Calculations on TaTi₈Si₁₅O₄₇N (P1) with DFT-PBEsol yield a volume of 12 Å³ per atom. With DFT (r2SCAN), we obtain for ordered Mg₀.₂₅Zn₀.₇₅Se (I4̄2m) a volume of 24 Å³ per atom. Calculations on ZnMg₂O₃ (Fddd) with r²SCAN+rVV10 yield a volume of 9 Å³ per atom. Calculations on CsGaS2-mC16 (C2/c) with hybrid DFT (HSE06) yield a volume of 32 Å³ per atom. In the lab, it shows a volume of 30.83 Å³/atom (diffraction). With DFT (r2SCAN), we obtain for KTaAs2 (R-3m) a volume of 24 Å³ per atom. With DFT (r2SCAN), we obtain for ReNbAlO₆ (Cmmm) (nonmagnetic calculation) a volume of 10 Å³ per atom. Calculations on Al₂PdIr₃RhZr₂KSbAs (P3m1) with DFT (r2SCAN) yield a volume of 19 Å³ per atom. With DFT (r2SCAN), we obtain for AlCo₄B₄ (Immm) a volume of 8 Å³ per atom. Calculations on Hf₁₆Zr₇Ge₈MoO₆₄ (P4̄2m) with DFT (r2SCAN) yield a volume of 11 Å³ per atom. Calculations on GaAgSi₃H₂Br₂Cl (P1̄) with DFT (r2SCAN) yield a volume of 22 Å³ per atom. Calculations on SbF3 (Ama2) with HSE06+D3 yield a volume of 16 Å³ per atom. Experimentally, SbF3 (Ama2) has a volume of 16.76 Å³/atom (diffraction). Calculations on Ca7Al4Ge6 (C2/m) with DFT (r2SCAN) yield a volume of 24 Å³ per atom. Calculations on V₇Ti₆C₁₂ (R3̄) with DFT (r2SCAN) yield a volume of 10 Å³ per atom. With DFT (r2SCAN), we obtain for Co2Ge3Te (P21/c) a volume of 17 Å³ per atom. Calculations on Al₂TlPd₂Ir (P4/nmm) with DFT (r2SCAN) yield a volume of 17 Å³ per atom. Calculations on NiMgO₂ (R3̄m) with r²SCAN+U yield a volume of 9 Å³ per atom. With r²SCAN+rVV10, we obtain for MnK₆Se₄ (P6₃mc) a volume of 32 Å³ per atom. As measured, it has a volume of 32.69 Å³/atom (diffraction). With rev-vdW-DF2, we obtain for BaH₂S₄ (P2₁) a volume of 20 Å³ per atom. Calculations on Be₂CuP₂N₅ (Cmc2₁) with DFT (r2SCAN) yield a volume of 9 Å³ per atom. With hybrid DFT (HSE06), we obtain for ZnO (Pm-3n) a volume of 15 Å³ per atom. As measured, ZnO (P63mc) has a volume of 11.90 Å³/atom (293 K, diffraction). Calculations on Pb₃Ca₂Sr₃ (P6₃/mcm) with DFT (r2SCAN) yield a volume of 37 Å³ per atom. With DFT (r2SCAN), we obtain for V₅TaAl₄Ga₃Zn₁₀CuN₂₄ (P1) a volume of 11 Å³ per atom. With hybrid DFT (HSE06), we obtain for V₃Ca₅O₁₃ (P6₃/m) a volume of 14 Å³ per atom. With DFT (r2SCAN), we obtain for MgSi₂B₁₂ (Aem2) a volume of 9 Å³ per atom. When MgSi2B12 (Pnma) is measured, the volume is 9.35 Å³/atom (diffraction).